First-principles data

Q: What does DFT (PBEsol) give for TiNi2Al (space group Fm-3m)?
A: The single-crystal elastic constant C44 is 105.1 GPa, the Hill-averaged Poisson ratio is 0.324, the longitudinal sound speed in the polycrystalline material is 6.530 km s⁻¹, the isotropic aggregate V_S is 3.332 km s⁻¹ and the Debye temperature derived from elastic moduli is 480.6 K.
In experiments on TiNi2Al (Fm-3m), the Debye temperature is 411 K (calorimetric, low-temperature specific heat).

Q: What does DFT (PBEsol) give for rock-salt ScSb?
A: The single-crystal elastic constant C44 is 23.13 GPa, the Hill-averaged Poisson ratio is 0.278, the longitudinal sound speed in the polycrystalline material is 4.646 km s⁻¹, the isotropic aggregate V_S is 2.575 km s⁻¹ and the Debye temperature derived from elastic moduli is 294.0 K.

Task: estimate the PET-OMAD-S (machine-learned potential) result for TiTaGe2 (space group R-3m).
Answer: single-crystal elastic constant C44 98.39 GPa, Hill-averaged Poisson ratio 0.305, longitudinal sound speed in the polycrystalline material 4.827 km s⁻¹, isotropic aggregate V_S 2.556 km s⁻¹ and Debye temperature derived from elastic moduli 330.1 K

Task: estimate the PET-OMAD-S (machine-learned potential) result for InBP2 (space group R3m).
Answer: single-crystal elastic constant C44 44.31 GPa, Hill-averaged Poisson ratio 0.285, Vickers hardness (empirical model) 6.654 GPa, longitudinal sound speed in the polycrystalline material 5.784 km s⁻¹, isotropic aggregate V_S 3.170 km s⁻¹ and Debye temperature derived from elastic moduli 403.3 K

Task: estimate the DFT (PBEsol) result for zinc-blende GaAs (space group F-43m) (at 4 GPa).
Answer: single-crystal elastic constant C44 58.35 GPa, Hill-averaged Poisson ratio 0.280, longitudinal sound speed in the polycrystalline material 5.128 km s⁻¹, isotropic aggregate V_S 2.835 km s⁻¹ and Debye temperature derived from elastic moduli 337.9 K
When GaAs (F-43m) at ambient pressure is measured, the longitudinal speed of sound is 5.15 km/s (acoustic velocity for backward Brillouin scattering) and the transverse speed of sound is 3.35 km/s (single crystal, 300 K, piezoelectrically active shear mode). When GaAs (cubic, F-43m) at ambient pressure is measured, the C44 is 59.6 GPa (298 K) and the Debye temperature is 344 K. When GaAs (sphalerite, F-43m) at ambient pressure is measured, the Poisson's ratio is 0.29.

Task: estimate the PET-MAD-S 1.6 (machine-learned potential) result for VNbC (space group I-4m2).
Answer: single-crystal elastic constant C44 83.24 GPa, Hill-averaged Poisson ratio 0.305, longitudinal sound speed in the polycrystalline material 6.636 km s⁻¹, isotropic aggregate V_S 3.516 km s⁻¹ and Debye temperature derived from elastic moduli 500.0 K

Task: estimate the PET-OMAD-S (machine-learned potential) result for YScAl2N4 (space group R-3m).
Answer: single-crystal elastic constant C44 117.2 GPa, Hill-averaged Poisson ratio 0.245, longitudinal sound speed in the polycrystalline material 8.757 km s⁻¹, isotropic aggregate V_S 5.088 km s⁻¹ and Debye temperature derived from elastic moduli 768.3 K

Task: estimate the DFT (PBEsol) result for NaZnP (space group F-43m).
Answer: single-crystal elastic constant C44 11.29 GPa, Hill-averaged Poisson ratio 0.340, longitudinal sound speed in the polycrystalline material 4.779 km s⁻¹, isotropic aggregate V_S 2.353 km s⁻¹ and Debye temperature derived from elastic moduli 297.5 K

Q: What does PET-OMat-S (machine-learned potential) give for MoTaW2 (space group P4/mmm)?
A: The single-crystal elastic constant C44 is 84.29 GPa, the Hill-averaged Poisson ratio is 0.332, the longitudinal sound speed in the polycrystalline material is 4.888 km s⁻¹, the isotropic aggregate V_S is 2.451 km s⁻¹ and the Debye temperature derived from elastic moduli is 321.4 K.

Q: What does PET-OMAD-S (machine-learned potential) give for HfSiSe (space group P4/nmm)?
A: The single-crystal elastic constant C44 is 85.72 GPa, the Hill-averaged Poisson ratio is 0.232, the longitudinal sound speed in the polycrystalline material is 4.894 km s⁻¹, the isotropic aggregate V_S is 2.890 km s⁻¹ and the Debye temperature derived from elastic moduli is 366.4 K.

Task: estimate the PET-OMAD-S (machine-learned potential) result for wakefieldite (YVO4).
Answer: single-crystal elastic constant C44 43.22 GPa, Hill-averaged Poisson ratio 0.335, longitudinal sound speed in the polycrystalline material 6.814 km s⁻¹, isotropic aggregate V_S 3.397 km s⁻¹ and Debye temperature derived from elastic moduli 480.9 K
When YVO4 (I41/amd) is measured, the C44 is 48.2 GPa (zircon, 300 K, ultrasonic). When YVO4 (I41/amd) is measured, the Poisson's ratio is 0.33 (single crystal, Nd-doped).

Task: estimate the DFT (PBEsol) result for Heusler HfAu2In.
Answer: single-crystal elastic constant C44 62.22 GPa and Hill-averaged Poisson ratio 0.404

Task: estimate the DFT (PBE) result for rock-salt CsF (at 2 GPa).
Answer: single-crystal elastic constant C44 7.08 GPa, Hill-averaged Poisson ratio 0.340, longitudinal sound speed in the polycrystalline material 3.078 km s⁻¹, isotropic aggregate V_S 1.517 km s⁻¹ and Debye temperature derived from elastic moduli 170.4 K
In experiments on CsF (Fm-3m) at ambient pressure, the Poisson's ratio is 0.318 (Voigt-Reuss-Hill average of Haussühl's measured elastic constants) and the Debye temperature is 245 K. In experiments on CsF (rocksalt, Fm-3m) at ambient pressure, the C44 is 7.58 GPa.

Task: estimate the DFT (PBEsol) result for chalcopyrite CuGaTe2 (space group I-42d).
Answer: single-crystal elastic constant C44 35.31 GPa, highest Γ-point phonon frequency of the simulation cell 205.4 cm^-1, Hill-averaged Poisson ratio 0.296, longitudinal sound speed in the polycrystalline material 3.905 km s⁻¹, isotropic aggregate V_S 2.102 km s⁻¹ and Debye temperature derived from elastic moduli 233.4 K
As measured, it has a longitudinal speed of sound of 3.985 km/s (polycrystal, ultrasonic pulse-echo), a transverse speed of sound of 2.12 km/s (by ultrasonic pulses) and a Debye temperature of 226.2 K (low-temperature limit, T to 0 K).

Q: What does DFT (PBEsol) give for fluorite-type LuH2 (space group Fm-3m)?
A: The single-crystal elastic constant C44 is 80.50 GPa, the Hill-averaged Poisson ratio is 0.254, the longitudinal sound speed in the polycrystalline material is 4.280 km s⁻¹, the isotropic aggregate V_S is 2.460 km s⁻¹ and the Debye temperature derived from elastic moduli is 375.2 K.
Measurements on LuH2 (Fm-3m) find a Debye temperature of 361 K.

Q: What does DFT (PBEsol) give for Pt (space group Fm-3m)?
A: The single-crystal elastic constant C44 is 74.83 GPa, the ħω_p (directional average) is 8.895 eV, the direction-averaged ρλ is 3.456 10⁻¹⁶ Ω m², the Hill-averaged Poisson ratio is 0.396, the longitudinal sound speed in the polycrystalline material is 4.171 km s⁻¹ and the isotropic aggregate V_S is 1.735 km s⁻¹.
Experimentally, it has a C44 of 73.4 GPa (single crystal, 300 K, inelastic X-ray scattering), a plasma energy of 5.1 eV, a Poisson's ratio of 0.39 (298 K, annealed), a longitudinal speed of sound of 4.15 km/s and a transverse speed of sound of 1730 m/s (293 K).